ZrV3O6 (R-3), on the lattice of ZrNb3O6 | PBEsol (remark: doubtful: the run may have ended in a false, metastable or unconverged electronic or spin state) | density of electronic states g(E) within roughly 0.4 eV on either side of the Fermi level: 0.729 states/eV per atom | spin polarization near E<sub>F</sub>: 79.90 % | maximum atom-resolved spin moment: 1.784 μ_B
Zr2InB (R-3m) | r2SCAN+rVV10 | density of electronic states g(E) within roughly 0.2 eV on either side of the Fermi level: 0.528 states/eV per atom | Fermi-surface average of v<sub>F</sub>: 4.619 10⁵ m/s
Ag2 Lu1 (P6/mmm) | mBEEF | volume per atom: 20.9 A^3/atom
Ge2 Pt3 Si2 Zr1 (Pm) | AM05 | density of electronic states g(E) within roughly 0.2 eV on either side of the Fermi level: 0.404 states/eV per atom
φ-AgIn<sub>2</sub>, [001] axis strained by +1.5%, remaining dimensions unchanged | SCAN+rVV10 | density of electronic states g(E) within roughly 0.2 eV on either side of the Fermi level: 0.380 states/eV per atom
Nb2 Se9 (C2/c) | HSE06+D3 | mean first-shell distance ⟨R⟩ for the Se site: 2.432 Å
C12H10N2Te2 (P1), at 1.5 GPa | PET-OMAD-S+D3(BJ) (machine-learned potential) (remark: without LO-TO splitting) | highest optical phonon frequency at Γ: 3042 cm^-1
Ba1 Lu1 O8 P2 (P-3m1), biaxially strained by +2% in the (0001) plane, cell otherwise fixed | r2SCAN+D4 | density of electronic states g(E) within roughly 0.4 eV on either side of the Fermi level: 0.809 states/eV per atom | total energy per atom referenced to zero strain: 7.355 meV atom⁻¹ | half-trace of the in-plane stress tensor (compression negative): 3.565 GPa
Hg3 Pb1 Te4 (I-42m) | r2SCAN | calculated minimum direct band gap: 1.090 eV
Ta4V3 (P6/mmm) | HSE06 | lowest q = 0 optical phonon frequency ν<sub>opt</sub> (minus sign if imaginary): 105.4 cm^-1
Co1 Ru3 Ta1 Ti3 (P4mm) | PBEsol | volume per atom: 14.1 A^3/atom
CsCl-type CsBr (Pm-3m), (110) plane strained biaxially by -2.4% | evGW0@r2SCAN | calculated band gap: 7.34 eV [observed: unstrained CsBr (Pm-3m): band gap = 7.3 eV]
Fe6AlSnC2 (Fm-3m) | r2SCAN | D<sub>calc</sub>: 7.388 g cm⁻³ | average nearest-neighbor distance: 2.080 Å | length of lattice vector a: 7.685 Å | average Fe-site bond length (2 nearest neighbors): 1.921 Å
N-Nb<sub>2</sub>O<sub>5</sub>, (001) plane strained biaxially by -2% | CHGNet 0.3.0 (machine-learned potential) | volume per atom: 14.4 A^3/atom [observed: unstrained Nb2O5 (C2/c): volume = 11.91 Å³/atom (diffraction)]
SiO2 (P6222), +2.4% uniaxial strain along [0001] | HSE06 | length of lattice vector a: 5.014 Å | c: 5.675 Å | D<sub>calc</sub>: 2.422 g cm⁻³ | average nearest-neighbor distance: 1.610 Å | shortest Si–X distance (X in the first shell): 1.610 Å | longest Si–X distance (X = first-shell neighbor): 1.610 Å [observed: unstrained SiO2 (high quartz (hexagonal, called α in source), P6222): density = 2.533 g/cm³ (high-temperature form); unstrained SiO2 (β-quartz, P6222): a = 5, c = 5.5 Å]
Ag1 Ba1 Cl6 (C2/m) | PBEsol | formation energy from the elements: -1.08 eV atom⁻¹